Calculated properties

When BiScO4 (Cmmm) is calculated with r²SCAN+rVV10, without spin-orbit coupling, averaged at 300 K, over all directions, the average hole effective mass is 1.76 m₀.
When the (118) surface plane of Ca2Pt7GaP3 (I-4m2) is calculated with DFT (r2SCAN), the surface energy γ is 1.2 J m-2.
When CaBe8Cd7Sn16P32 (P-4) is calculated with r²SCANh, the atomic volume is 23 Å³/atom.
When Zn3In2F8 (C2/m) is calculated with r²SCAN+rVV10, the heat of formation is -2.3 eV/atom.
We ran DFT (r2SCAN) on the (111) surface plane of Cu7Au (Fm-3m) and found that its surface energy γ is 1.4 J m-2.
We ran DFT (r2SCAN) on interstitial B in CoAl3 (C2/m) and found that its relaxation volume of one B interstitial is -2.6 Å3 and its Δμ_tot of the cell upon incorporation of a single B atom is 0.00 Bohr magnetons.
We ran DFT (r2SCAN) on Ag2MgGeO4 (Pc) and found that its optical dielectric constant calculated with r2SCAN is 4.06.
As measured, Mo2TeSe3 (alloy, P63/mmc) has an optical gap of 1.42 eV (1 layer, photoluminescence peak). We ran GW (G0W0 from r²SCAN) on Mo2TeSe3 (P3m1) (start: r²SCAN) and found that its computed energy gap is 1.1 eV.
We ran DFT (r2SCAN) on Rh3S8 (R-3) and found that its net spin moment is 0.0 Bohr magnetons per atom.
We ran DFT (r2SCAN) on Sm2MgSe4 (Fd-3m) and found that its heat of formation is -2.0 eV/atom.
We ran DFT (r2SCAN) on the (110) surface of ScRh3B (Pm-3m) and found that its E_vac − EF is 4.2 eV.
When Tb2PbTe (R-3m) is calculated with hybrid DFT (HSE06) (remark: 4f levels left out), the computed energy gap is 0.0 eV.